Simulation summary

When YbAmO4 (#166) is calculated with DFT (r2SCAN), the site moments (Yb) is -0.92 μB and the site moments (Am) is 4.18 μB.
We ran DFT (r2SCAN) on Sc2HfCo (#63) and found that its plasma frequency is 2.06 eV, its rms Fermi velocity is 2.30 ×10⁵ m/s, its resistivity times mean free path is 29.8 ×10⁻¹⁶ Ω m², its lowest plasma frequency is 1.07 eV, its highest plasma frequency is 2.98 eV and its resistivity times mean free path along best axis is 15.1 ×10⁻¹⁶ Ω m².
We ran DFT (r2SCAN) on YSb5O12 (#166) and found that its electrons per atom (filled shells, O 2p) is 5.0 and its band centre from the valence band top (filled shells, O 2p) is -2.45 eV.
We ran r2SCAN+rVV10 on Rb5TlCl6 (C2/m) and found that its electron density of states mass is 1.1 m_e, its effective density of conduction states at 300 K is 3.1e+19 per cm³, its distance to the next conduction band is 0.42 eV, its hole mass is 7.9 m_e, its hole density of states mass is 9.6 m_e and its effective density of valence states at 300 K is 7.5e+20 per cm³.
When CaY2SnC (P4/mmm) is calculated with DFT (r2SCAN), the field gradient Vzz (Sn) is 4.88 ×10²¹ V/m², the field gradient's asymmetry (Sn) is 0.00, the field gradient Vzz (C) is 0.50 ×10²¹ V/m² and the field gradient's asymmetry (C) is 0.00.
We ran r2SCAN+U+rVV10 shifted to the HSE06 gap on V3SeI7 (P1) and found that its theoretical onset above band gap is 0.11 eV, its onset of direct absorption at 10 per μm is 1.63 eV, its direct absorption at 589 nm is 12 per μm and its efficiency of an ideal solar cell 0.5 μm thick by direct absorption is 29.6 %.
We ran hybrid DFT (HSE06) on MoC3OS2Cl7 (#7) and found that its theoretical band gap is 2.4 eV.
We ran DFT (r2SCAN) on Na2Ba4W2O11 (Amm2) and found that its electron mass (along a) is 2.1 m_e, its electron mass (along c) is 2.2 m_e and its electron mass (along b) is 2.7 m_e.
When CdI2-type ZrSe2 is calculated with hybrid DFT (HSE06), the theoretical least direct gap is 1.80 eV, the theoretical band gap with spin-orbit coupling is 0.81 eV and the theoretical least direct gap with spin-orbit coupling is 1.63 eV. Experimentally, ZrSe2 (P-3m1) has a smallest direct gap of 1.61 eV and a band gap of 1.18 eV.
When CuZnV2O7 (C2) is calculated with hybrid DFT (HSE06), the theoretical band gap is 3.3 eV.
We ran r2SCAN+U on KLuFeO3 (#63) and found that its electron mass (along a) is 0.56 m_e, its electron mass (along b) is 0.60 m_e and its electron mass (along c) is 0.80 m_e.
When Co3Ni12Al (#123) is calculated with DFT (r2SCAN), the volume is 11 Å³ per atom.